Computed values

Crystal & Symmetry & System & experiment & Theory & Remark & Result \\
\hline
As3Cl14Br & I4/m & - & - & HSE06 & - & V/N 29.8 Å3/atom \\
Cu8Ru & #139 & - & - & LDA & - & density of electronic states g(E) within roughly 0.2 eV on either side of the Fermi level 0.654 states/eV per atom \\
Na4CdZnSn2 & #12 & - & - & PBEsol & - & θD^el 211.3 K \\
BeCu2GeS4 & #82 & - & - & rSCAN & doubtful: it includes the strain energy of another functional's geometry & heat of formation -0.64 eV/atom \\
InAl5As3P3 & #156 & P = 6 GPa & - & PBEsol & - & calculated lowest direct band-gap energy E_dir 1.316 eV \\
Ba2LaRuO6 & R-3 & - & - & HSE06 & - & unit-cell parameter a 6.060 angstrom; lattice constant c 14.64 angstrom; volumetric mass density 6.534 g cm⁻³; average nearest-neighbour interatomic distance 2.154 angstrom; distance from ruthenium to the closest atom in its first coordination shell 1.950 angstrom; maximum first-shell Ru–neighbour separation r_max 1.950 angstrom \\
Na2AgBiS4 & #82 & - & - & PBE0 & - & calculated electronic band gap 1.97 eV \\
Mg3Hg5S8 & #160 & P = 2 GPa & - & HSE06 & - & calculated lowest direct band-gap energy E_dir 1.355 eV \\
Ti4GaC3 MAX phase & - & +2% biaxial strain parallel to (0001) & - & GFN1-xTB (tight binding) & - & E_strain 9.359 meV per atom; average in-plane normal stress (+ tensile, − compressive) 5.881 GPa \\
Sc2VAsO8 & I-4 & +2% uniaxial strain along [001], other dimensions held & - & PBEsol & doubtful & reciprocal of the direction-averaged inverse hole effective mass 2.470 m₀ \\
orthorhombic SiS2 & Ibam & -1.5% biaxial strain in the (010) plane & - & RS-DDH & doubtful: the result may owe much to the strain of another method's geometry & E_onset (α = 10 μm⁻¹) 6.048 eV; R(589 nm) 11.66 %; refractive index at a wavelength of 589 nm 2.037; refractive index at a wavelength of 193 nm 2.647; extinction coefficient k at 193 nm 0.284 \\
LuNi4Ga2Al & #166 & +1% biaxial strain parallel to (10-10) & - & PBEsol & - & V/N 13.7 Å3/atom \\
LuAlH6 & #166 & P = 8 GPa & - & r²SCAN & - & V/N 7.3 Å3/atom \\
C5H10N10O2 & #2 & - & - & LDA & doubtful & average electron effective mass 6.37 m₀ \\
V2Pt2S6TeSe & Cm & on the lattice of Nb2Pt2S6TeSe & - & r²SCAN & - & density of electronic states g(E) within roughly 0.4 eV on either side of the Fermi level 0.288 states/eV per atom; spin polarisation near the Fermi level 54.85 %; max. atomic spin moment ms 1.227 μ_B \\
W2Ir3Pt3 & #187 & - & - & SevenNet-l3i5 (machine-learned potential) & - & heat of formation -0.28 eV/atom \\
BaLaMnO4 & I4mm & - & - & PBEsol & - & heat of formation -2.73 eV/atom \\
uranium arsenide (UAs) & #194 & B4-type starting model & UAs (phase not stated): ordered moment = 2.2 μB (for U, 4 K, neutron diffraction) & mTASK & - & density of electronic states g(E) within roughly 0.2 eV on either side of the Fermi level 0.347 states/eV per atom; mean Fermi velocity ⟨vF⟩ 2.229 10⁵ m/s; spin polarisation near the Fermi level 98.70 %; max. atomic spin moment ms 2.709 μ_B \\
Mn3Pd5 & #123 & treated as non-magnetic & - & PBEsol & - & density of electronic states g(E) within roughly 0.4 eV on either side of the Fermi level 1.639 states/eV per atom; energy referenced to the solution from a ferromagnetic initial guess 664.6 meV per Mn atom \\
B2ClBr5 & #6 & P = 4 GPa & - & HSE06+D3 & - & V/N 24.1 Å3/atom \\
ZrTi3Se12 & #8 & +0.5% uniaxial strain parallel to [100] & - & HSE06+D3 & - & maximum first-shell Zr–neighbour separation r_max 2.881 angstrom; average transverse strain -0.085 % \\
Pb2SnHgTe4 & #10 & - & - & MS1 & doubtful: it includes the strain energy of another functional's geometry & heat of formation -0.24 eV/atom \\
HfTa4C3N & #8 & +1% uniaxial strain parallel to [100] & - & LDA (VWN) & - & density of electronic states g(E) within roughly 0.2 eV on either side of the Fermi level 0.438 states/eV per atom \\
CuZnGa2 & #63 & -1% biaxial strain parallel to (010) & - & r²SCAN & - & maximum first-shell Cu–neighbour separation r_max 2.660 angstrom; lattice strain perpendicular to the (010) planes 0.621 % \\
Cs2TlBr3 & #71 & - & - & r²SCAN & - & calculated electronic band gap 4.13 eV \\
C2H4N2NiS4 & P21/c & - & - & HISS & - & calculated lowest direct band-gap energy E_dir 3.808 eV \\
C8O4Se2 & #58 & - & a = 4.155, b = 8.943, c = 11.601 Å (crystal structure determination, on the paper's own axes) & r2SCAN+D3(BJ) & - & unit-cell parameter a 4.036 angstrom; unit cell dimension b 8.894 angstrom; lattice constant c 11.56 angstrom; volumetric mass density 2.545 g cm⁻³; average nearest-neighbour interatomic distance 1.347 angstrom; distance from carbon to the closest atom in its first coordination shell 1.200 angstrom \\
Gd2Pd6In & #164 & - & - & SevenNet-0 (machine-learned potential) & - & compression modulus 96 GPa \\
RhPt2AlGa & #65 & +1.2% biaxial strain parallel to (100) & - & r²SCAN & - & unit-cell parameter a 2.899 angstrom; unit cell dimension b 17.02 angstrom; lattice constant c 5.998 angstrom; volumetric mass density 13.24 g cm⁻³; average nearest-neighbour interatomic distance 2.565 angstrom; distance from aluminum to the closest atom in its first coordination shell 2.556 angstrom \\
Cu2In2SSe3 & #1 & - & - & PET-OMat-S+D3(BJ) (machine-learned potential) & - & frequency of the lowest Γ-point optical mode (negative values denote imaginary frequencies) 35.78 cm^-1 \\
In5CuSe6S2 & #160 & - & - & PET-MAD-S 1.6 (machine-learned potential) & - & elastic stiffness constant C44 21.61 GPa; polycrystalline Poisson's ratio ν (Hill average) 0.334; polycrystalline P-wave velocity 4.069 km s⁻¹; speed of sound (shear waves, polycrystal) 2.031 km s⁻¹; θD^el 233.4 K \\
Ag2UF6 & #189 & - & - & HISS & - & V/N 14.1 Å3/atom \\